Simulation summary

formula; symmetry; method; remark; bulk modulus B [GPa]; observed
rhombohedral BeCd₂Se₄Zn; No. 160; PBEsol; -; 58; -
MnTe2; P63/mmc; LDA; not the ground state; 36; MnTe2 (pyrite, Pa-3): bulk modulus = 32.4 GPa
tetragonal InV₂; No. 139; HSE06; -; 149; -
BaRuNiGe2; I-4m2; HSE06; -; 69; -
monoclinic N₂OSiZr; No. 9; PBEsol; -; 131; -
Sc2FeCuCo4C2; I4/mmm; PBEsol; -; 222; -
hexagonal CuHfIn; No. 186; PET-OMat-S (machine-learned potential); -; 104; -
tetragonal Co₂MnSe₄Zn; No. 111; PBEsol; doubtful; 42; -
orthorhombic CaTe₄Tl₂; No. 66; PBEsol; -; 28; -
hexagonal Co₃Mo₂Pt; No. 187; PBEsol; -; 254; -
tetragonal B₂NP; No. 122; LDA; -; 252; -
monoclinic CrGaO₈V₂; No. 12; SevenNet-l3i5 (machine-learned potential); -; 87; -
Hf2Ti3VN6; P-3m1; PBEsol; -; 291; -
orthorhombic ordered Mg₀.₇₅Cd₀.₂₅O; No. 44; MACE-MPA-0 (machine-learned potential); -; 107; -
trigonal CaHInSi; No. 156; PBEsol; -; 50; -
cubic Al₂CuPd; No. 225; r2SCAN; -; 156; -
orthorhombic ordered YIn₀.₅Ga₀.₅; No. 38; PET-OMAD-S (machine-learned potential); -; 63; -
tetragonal Mo₅NbRu₂; No. 139; PBEsol; -; 276; -
trigonal Ga₂GeRh₂; No. 164; SevenNet-0 (machine-learned potential); -; 152; -
Mo; Fddd; PBEsol; -; 263; Mo (bcc, Im-3m): bulk modulus = 272.5 GPa
tetragonal LiNaS; No. 129; PBEsol; -; 37; -
BaSrZnSeO6; F-43m; PBEsol; -; 139; -
tetragonal N₂TiZn; No. 122; PET-OMat-S (machine-learned potential); -; 152; -
PbSi3Ge4; R3m; PET-MAD-S 1.6 (machine-learned potential); -; 65; -
CdHg3Zn2Se6; P1; MACE-MPA-0 (machine-learned potential); -; 44; -
orthorhombic CoFeNi; No. 44; MACE-MPA-0 (machine-learned potential); -; 172; CoFeNi (alloy, Fm-3m): bulk modulus = 177 GPa (from single-crystal sound velocities)
monoclinic Cs₂GeS₃; No. 12; PBEsol; -; 15; -
tetragonal CdNaRbTe₂; No. 119; PBEsol; -; 19; -
hexagonal AlC₂InZr₄; No. 187; PET-MAD-S 1.6 (machine-learned potential); -; 110; -
tetragonal AlMgNi₂; No. 123; AM05; -; 122; -
trigonal GeSc₃Zn₂; No. 164; HSE06; -; 84; -
Ga3AsBi2; Cmc21; PBEsol; -; 49; -